La2Zn6Ge3 (P-62m): calculated and measured properties

Lattice constant c: calculated: r²SCAN 4.136 Å | measured: 4.15 Å (X-ray powder diffraction)
Volume: calculated: MACE-MPA-0 (machine-learned potential) 19.66 Å³/atom; PET-OMat-S (machine-learned potential) 19.72 Å³/atom; vdW-DF2 21.51 Å³/atom; PBEsol 18.61 Å³/atom; r²SCAN 19.17 Å³/atom; PBE 19.61 Å³/atom | measured: 19.41 Å³/atom (diffraction)
Lattice constant a: calculated: r²SCAN 7.675 Å | measured: 7.709 Å (X-ray powder diffraction)